Simulation summary

Task: estimate the r²SCAN result for IrRuTiMg (F-43m, cubic) ((111) in-plane biaxial strain of +2%).
Answer: volume 14.9 Å³/atom

Task: estimate the rev-vdW-DF2 result for La2O2BrI (P4mm, tetragonal).
Answer: volume 23.7 Å³/atom

Q: What does PBEsol give for AuPtLa2 (P4/mmm, tetragonal)?
A: The volume is 24.5 Å³/atom.

Q: What does PET-MAD-S 1.6 (machine-learned potential) give for Sn3HgPb2Se6 (C2/m, monoclinic) (under uniaxial strain of -1% in the [010] direction)?
A: The volume is 28.4 Å³/atom.

Q: What does LDA give for W2IrRu (P4/mmm)?
A: The volume is 14.4 Å³/atom.

Task: estimate the PBEsol result for Ni3In (P63/mmc) (-2.4% uniaxial strain along [1-100]).
Answer: volume 12.4 Å³/atom

Task: estimate the vdW-DF-cx result for Mo2Ti2Se5Te3 (P3m1, trigonal).
Answer: volume 23.1 Å³/atom

Task: estimate the r²SCAN result for Ta2Ti3CN4 (P3m1).
Answer: volume 10.4 Å³/atom

Task: estimate the PET-MAD-S 1.6 (machine-learned potential) result for InAg2Ca (Fm-3m, cubic) (at 1.5 GPa).
Answer: volume 21.0 Å³/atom

Q: What does HISS give for Al2PtTa (Cmmm, orthorhombic)?
A: The volume is 15.3 Å³/atom.

When RuV (Pm-3m) is measured, the volume is 13.50 Å³/atom (diffraction).
Task: estimate the vdW-DF-cx result for B2 RuV.
Answer: volume 13.3 Å³/atom

Task: estimate the r²SCAN result for CdScLaMg (F-43m, cubic).
Answer: volume 26.7 Å³/atom

Task: estimate the PBEsol result for ZnPd2Ta3 (P4mm, tetragonal).
Answer: volume 15.8 Å³/atom

Q: What does HISS give for CuRhPt4Al6 (I4/mmm)?
A: The volume is 14.0 Å³/atom.

Task: estimate the r²SCAN result for Bi2Ga3CuSe2 (P-4m2, tetragonal).
Answer: volume 26.8 Å³/atom

Task: estimate the BEEF-vdW result for Ga3AlN3Sb (Cm, monoclinic).
Answer: volume 17.6 Å³/atom

Task: estimate the PBEsol result for NiLaGe (I41md, tetragonal).
Answer: volume 20.4 Å³/atom

Q: What does r²SCAN give for YNi4Sn (Cmmm)?
A: The volume is 15.0 Å³/atom.

Q: What does MS0 give for Sn3Te (P4/mmm, tetragonal)?
A: The volume is 29.2 Å³/atom.

Task: estimate the r²SCAN result for Pt3Mg2Si (R-3m, rhombohedral).
Answer: volume 16.0 Å³/atom

Task: estimate the HISS result for TiHfBS (R3m, rhombohedral).
Answer: volume 14.4 Å³/atom

Q: What does LDA give for InTi3N (Pm-3m, cubic) (under uniaxial strain of +1.5% in the [001] direction)?
A: The volume is 13.9 Å³/atom.

Q: What does r²SCAN+D3(BJ) give for SnCd3Se4 (I-42m, tetragonal) (under uniaxial strain of -2% in the [100] direction)?
A: The volume is 30.6 Å³/atom.

Task: estimate the r²SCAN result for Ga5AgTe8 (P-42m, tetragonal).
Answer: volume 31.5 Å³/atom